DFT results

Compound  Space group  System  Method  Result  measured
hexagonal BaFeO3(10-13) slab  -  -  DFT-r2SCAN  surface energy 1.03 J/m2  -
TmNiGe  Pnma  -  DFT-r2SCAN  phonon-limited resistivity at 300 K along the best direction in r2SCAN 24.10 μΩ cm  -
V6Cr5Al  No. 71  -  DFT-r2SCAN  density 6.35 g/cm³; energy above competing phases 66 meV/atom; cohesive energy 4.11 eV/atom; states at Fermi level 0.90 per eV per atom  -
TiSnSb  No. 70  -  r2SCAN, from the optical spectrum  plasma energy of the free electrons 3.27 eV  -
HAsO3  No. 14  -  HSE06+D3  mean lattice thermal conductivity with one isotope of each element at 300 K by the Boltzmann equation in HSE06 6.69 W/(m K)  -
ScGaO3  C2/m  -  DFT-PBEsol  magnetic moment 0.00 μB/atom  -
ScNb2O6  No. 14  -  DFT-r2SCAN  electronic permittivity by r2SCAN 6.82  -
Na4Fe(P3O9)2·4H2O  No. 2  -  r2SCAN+U  density 2.58 g/cm³; energy above competing phases 23 meV/atom  -
B2 ScRh  -  -  DFT-r2SCAN  phonon-limited resistivity at 300 K along the best direction in r2SCAN, with any correction for spin-orbit coupling 3.64 μΩ cm  -
cubic LaAlO3(211) slab  No. 221  -  DFT-r2SCAN  surface energy 1.63 J/m2  -
MoP2O7  No. 5  -  Boltzmann equation in r2SCAN+U  share of the lattice thermal conductivity that is tunnelling between modes in r2SCAN+U at 300 K 3.02 %; mean width of the phonons, as a share of their frequency, in r2SCAN+U at 300 K 1.7 %  -
MnFe8(22-43) slab  No. 148  -  DFT-r2SCAN  surface energy 2.13 J/m2  -
Sr3AlAs3  No. 64  -  DFT-r2SCAN  volume 28.8 Å³/atom  volume 28.48 Å³/atom (200 K, diffraction)
CuTl2P  R3m  -  Ziman's formula (on r2SCAN's electron-phonon coupling, with PBEsol's spin-orbit correction)  rise of the phonon-limited resistivity with temperature at 300 K in r2SCAN, with any correction for spin-orbit coupling 0.347 % per K  -
ScInSe2  R-3m  -  r2SCAN+rVV10  volume 25.1 Å³/atom  -
Ti4TaN4  No. 87  -  Eliashberg theory (on r2SCAN's linear response, with PBEsol's spin-orbit correction)  Sommerfeld coefficient γ in r2SCAN, with any correction for spin-orbit coupling 11.58 mJ/(mol K²); superconducting temperature by anisotropic Eliashberg theory in r2SCAN, with any correction for spin-orbit coupling 2.1 K; electron-phonon coupling λ 0.47; superconducting temperature by isotropic Eliashberg theory 1.6 K; London penetration depth without defects in r2SCAN, with any correction for spin-orbit coupling 72 nm; coherence length without defects 205 nm  -
Ta5Ge3  No. 140  -  DFT-r2SCAN  width of the hyperbolic range of photon energy 0.00 eV; chroma C* 4; lightness L* 75.8; redness a* -1; yellowness b* 4; least plasma energy over polarisations 3.89 eV  -
ZrPd8In7(221) slab  No. 221  -  DFT-r2SCAN  surface energy 1.11 J/m2  -
AgZn2BO4  I-42m  -  DFT-r2SCAN  density 6.27 g/cm³; energy above competing phases 45 meV/atom; cohesive energy 4.56 eV/atom  -
BaMgF4  No. 36  -  DFT-r2SCAN  magnetic moment 0.00 μB/atom  -
La2W2N5H  Amm2  -  DFT-r2SCAN  magnetic moment 0.00 μB/atom  -
Ag2HgO2  P43212  -  HSEsol  volume 15.9 Å³/atom  volume 16.05 Å³/atom (diffraction)
BaLa2O2  No. 139  wavelength: 555, thickness: 200  DFT-PBEsol  yellowness b* 18; chroma C* 19; share of sunlight that a flat surface absorbs 58 %; transmittance of daylight through a film 200 nm thick 0.00 %; width of the hyperbolic range of photon energy 0.00 eV; contrast of the reflectance between polarisations at 555 nm 0 points  -
YPtSn  No. 62  -  DFT-r2SCAN  volume 21.8 Å³/atom  -